crystal	space group	system	functional	result	expt.
orthorhombic PdNiSi2(100) slab	#31	8.5 Å slab	DFT (LDA)	WF 4.8 eV	-
monoclinic Nb4AsP3	#5	-	DFT (r2SCAN)	ΔH_f -1.0 eV atom⁻¹	-
rhombohedral Sc4InN5	#166	V_N× defect (site 1 of 3), supercell of 30 atoms	DFT-PBE	mean outward displacement of first-shell atoms from the defect site 0.102 angstrom; maximum change in position of a host atom 0.106 angstrom	-
MgGeAs2	I-42d	(110) surface, 4.2 Å film	DFT-PBEsol	theoretical E_g 1.1 eV	-
monoclinic Ge3Si3C	#8	V_Si× defect (site 6 of 6), relative to the pure elements, supercell of 28 atoms	DFT-PBEsol	energy of formation 1.8 eV	-
hexagonal diamond (carbon)	-	-	PET-OMAD-S (machine-learned potential)	V/N 6 Å³/atom	volume = 5.66 Å³/atom (diffraction)
rhombohedral cadmium dichloride (CdCl2)	#166	two-dimensional structure, 2-layer	r²SCAN+D3(BJ)	cleavage energy E_cl 0.2 J/m^2	-
AgSbTe2	R-3m	neutral Ag-on-Sb antisite, 28-atom cell	DFT-PBEsol	D(E) averaged from about 0.4 eV below to about 0.4 eV above E_F 0.329 states/eV per atom	-